Calculated properties

1. Tl2Hg3Se4 (space group C222): HSE calculated smallest direct gap 1.38 eV [measured: Tl2Hg3Se4 (C2/c): optical gap = 1.57 eV (at an unstated temperature)]
2. Cs3Ba6Ge2Cl7 (space group P-31m): HSE calculated smallest direct gap 0.72 eV
3. Mn3PdO8 (space group R-3m): r2SCAN+U+rVV10 calculated smallest direct gap 1.81 eV
4. ThSn2S4 (space group I-42d): HSE calculated smallest direct gap 1.85 eV
5. PdPtBr4 (space group C2/c): HSE calculated smallest direct gap 1.66 eV
6. KErTe2 (space group R-3m): HSE (remark: 4f levels left out) calculated smallest direct gap 3.08 eV
7. lithium hexahydroxoplatinate(IV) (space group P312): HSE calculated smallest direct gap 4.05 eV
8. silver niobate (space group Pbcm): r2SCANh calculated smallest direct gap 3.01 eV, D_calc 6.79 g cm⁻³, E_hull (compound itself excluded from the hull) 10 meV per atom [measured: band gap = 2.8 eV (polycrystal, UV-vis absorption); AgNbO3 (phase not stated): density = 6.8 g/cm³ (theoretical (X-ray) density)]
9. cesium cadmium bromide (space group Cmcm): HSEsol calculated smallest direct gap 3.98 eV, D_calc 4.24 g cm⁻³, E_hull (compound itself excluded from the hull) 73 meV per atom [measured: CsCdBr3 (P63/mmc): optical gap = 4.1 eV (experimental value quoted from earlier work); CsCdBr3 (hexagonal, P63/mmc): density = 4.77 g/cm³]
10. ZnBe3O4 (space group P6_3mc): r²SCAN calculated smallest direct gap 5.18 eV
11. Li6NICl2 (space group C2/m): HSE calculated smallest direct gap 3.79 eV, D_calc 2.26 g cm⁻³, E_hull (compound itself excluded from the hull) 24 meV per atom
12. BaNiP2 (space group Cmcm): HSE calculated smallest direct gap 1.46 eV